Simulation summary

crystal  space group  system  method  V/N [A^3/atom]  expt.
monoclinic LiAg2La3O6  C2/m  -  r2SCAN+D4  18.9  -
orthorhombic NbV2C  Cmcm  -  PBEsol  11.6  -
rhombohedral ordered Hg0.75Mg0.25Se0.5Te0.5  R3m  -  PET-MAD-S 1.6 (machine-learned potential)  31.9  -
monoclinic Sr2Sc2O5  C2/m  -  AM05  14.8  -
rhombohedral ordered Ga0.5Al1.5PBi  R3m  -  N12  25.3  -
triclinic Rb2ScInI2Br4  P-1  -  r²SCAN  39.5  -
monoclinic MgZnHg4Se4Te2  Cm  at p = 2 GPa  r²SCAN  28.5  -
hexagonal YSeF (yttrium fluoroselenide)  P-6m2  -  LAK  18.8  YSeF (Pnma): volume 21.28 Å³/atom (diffraction)
tetragonal ordered Hf0.5Zr0.5RuSb  P-4m2  -1.2% [110] uniaxial strain  rVV10  21.6  -
orthorhombic LuTaGe4  Amm2  -  PET-OMAD-S (machine-learned potential)  17.7  -
cubic LiZrPtIn  F-43m  -  rSCAN  17.2  -
tetragonal Pt (platinum)  I4/mmm  -  r²SCAN  15.5  Pt (Fm-3m): volume 15.09 Å³/atom (diffraction)
trigonal DyZr2N3  P-3m1  -  PET-OMat-S (machine-learned potential)  12.8  -
CsRbLi4F6  Cmmm  -  PBEsol  12.8  -
hexagonal CsBr (cesium bromide)  P6_3/mmc  -  r²SCAN  48.8  -
orthorhombic CsTlCaBrI3  Imm2  -  PBEsol  43.3  -
TaMoCN  P-3m1  -  rSCAN  10.7  -
Ta2SiGe3  Cm  -  PBEsol  15.5  -
monoclinic CsLiZnS2  C2/c  -  LDA  21.7  -
LuGeBi  Cmcm  -  SevenNet-l3i5 (machine-learned potential)  25.1  -
monoclinic Sr2InBiO6  C2/m  -  PBEsol  14.2  -
orthorhombic ordered Cs0.75Rb0.25Br0.75I0.25  Amm2  -  AM05  49.9  -
MgHgTe2  Pmn21  at 2 GPa  HSE06  33.0  -
hexagonal Zr2Se  P6_3/mmc  -  revTPSS  21.5  Zr2Se (Pnnm): volume 19.98 Å³/atom (diffraction)